1. AlCu [P21/m], (010) surface, 8.0 Å film: HSE12 workfunction 4.57 eV
2. HfAuAg [P4/mmm], (1 1 0)-oriented surface, 9.9 Å thick: MACE-MPA-0 (machine-learned potential) γ_surf 1.13 J m⁻²
3. SrLaCoH6 [F-43m], (1 1 0)-oriented surface, 10.3 Å thick: DFT (LDA) (remark: doubtful) workfunction 2.98 eV
4. NaMg2AlSe4 [I-42m], (1 0 0)-oriented surface, 6.3 Å thick: BLYP+D3 (remark: doubtful: it includes the strain energy of another functional's geometry) γ_surf 0.88 J m⁻²
5. YbCrO3 [Pnma], neutral interstitial O, supercell size: 40 atoms: r2SCAN0 theoretical max. energy gap near EF 5.681 eV, theoretical highest occupied to lowest unoccupied eigenvalue gap 5.681 eV, total spin moment ms of the cell 24 μ_B, largest on-site spin moment 2.439 μ_B
6. PdAu2In4 [P-1]: DFT-r2SCAN electronic density of states near the Fermi level (within about 0.4 eV) 0.312 states/eV per atom
7. Cs3BAs2 [C2/c], (1 1 0)-oriented surface, 13.5 Å thick: DFT-HSE06 γ_surf 0.16 J m⁻²
8. RbMnO4 [Pnma]: DFT-PBEsol atomic volume 17.1 Å3/atom [experimental value: volume 17.42 Å³/atom (diffraction)]
9. CaNi2SiAs [I4mm]: optB86b-vdW electronic density of states near the Fermi level (within about 0.4 eV) 0.617 states/eV per atom
10. ZrTiNbN3 [I4mm], (1 1 0)-oriented surface, 8.8 Å thick: WC electronic density of states near the Fermi level (within about 0.2 eV) 0.406 states/eV per atom
11. C7NH3S [P1]: PBEsol+D3(BJ) (remark: doubtful: it includes the strain energy of another functional's geometry) ΔHf 0.06 eV per atom
12. SnGeSSe [Pmmn], (1 0 0)-oriented surface, 8.0 Å thick: HISS theoretical band gap Eg 1.43 eV
13. TaIrO4 [C2/m]: r2SCAN+D3(BJ)-ATM hole effective mass (harmonic mean over directions) 0.657 mₑ
14. TaOsSb, (110) film, about 13 Å thick (on the ordered crystal's own axes), with P for the outermost Sb: DFT-PBEsol theoretical band gap Eg 0.00 eV
15. ZnSeF [C2], (1 0 0)-oriented surface, 13.6 Å thick: DFT-r2SCAN CBM depth below vacuum 4.69 eV
16. LaThPt4Si4 [C2/m], neutral O interstitial, supercell size: 30 atoms: r2SCAN+rVV10 electronic density of states near the Fermi level (within about 0.4 eV) 0.426 states/eV per atom